First-principles data

Q: What does DFT-PBEsol give for SiGe2P4 (space group P21/m)?
A: The cell volume per atom is 22.4 Å3/atom.

Q: What does PET-OMat-S (machine-learned potential) give for GdPtHgZn (space group F-43m)?
A: The cell volume per atom is 20.6 Å3/atom.

Q: What does EAM (force field) give for Fe3Ni4 (space group C2/m) (-3% biaxial strain in the (100) plane, other dimensions held)?
A: The strain-induced change in total energy is 39.83 meV/atom and the average in-plane stress (σ_xx + σ_yy)/2 (tensile > 0) is -22.25 GPa.

Task: estimate the DFT-r2SCAN result for NbWAs2P2 (space group Cm) (-1.5% uniaxial strain along [001]).
Answer: cell volume per atom 16.5 Å3/atom

Task: estimate the DFT-PBE result for AlMoCo6 (space group P-6m2) (+0.8% biaxial strain in the (11-20) plane).
Answer: near-Fermi-level density of states (DOS, window half-width ≈ 0.2 eV) 1.138 states/eV per atom, spin polarization P close to the Fermi level -62.79 %, largest atomic spin magnetic moment 1.056 μB, strain-induced change in total energy 1.505 meV/atom and average in-plane stress (σ_xx + σ_yy)/2 (tensile > 0) 2.880 GPa

Task: estimate the DFT-PBEsol result for HfCrC (space group Pnma).
Answer: near-Fermi-level density of states (DOS, window half-width ≈ 0.4 eV) 0.733 states/eV per atom

Q: What does DFT-PBEsol give for silicon dioxide (space group Pna21) (+0.75% shear strain between [100] and [010])?
A: The harmonic mean of the directional hole effective masses is 2.761 m0, the strain-induced change in total energy is 0.094 meV/atom and the shear stress is 0.236 GPa.

Task: estimate the DFT-PBEsol result for EuBi3 (space group P4/mmm).
Answer: near-Fermi-level density of states (DOS, window half-width ≈ 0.4 eV) 1.121 states/eV per atom and largest atomic spin magnetic moment 6.799 μB

Task: estimate the HSE06@PBE result for a sheet of W2SeTe3 (+3% uniaxial strain in its plane, at right angles to a shortest lattice vector, other dimensions held).
Answer: calculated energy gap 1.51 eV

Q: What does rev-vdW-DF2 give for In7GaGeSe7 (space group P3m1)?
A: The ΔE_f is -0.35 eV/atom.

Q: What does DFT-r2SCAN give for ordered Sr0.5Ca0.5TiO3 (space group P4mm) (+2.4% biaxial strain in the (001) plane) (remark: doubtful)?
A: The cell volume per atom is 12.1 Å3/atom.

Task: estimate the DFT-PBEsol result for ordered Zr0.5Ti0.5O2 (space group P21/m).
Answer: ΔE_f -3.27 eV/atom
In the lab, ZrTiO4 (alloy, Pbcn) shows a formation enthalpy of -2024 kJ/mol (298.15 K, oxide-melt solution calorimetry).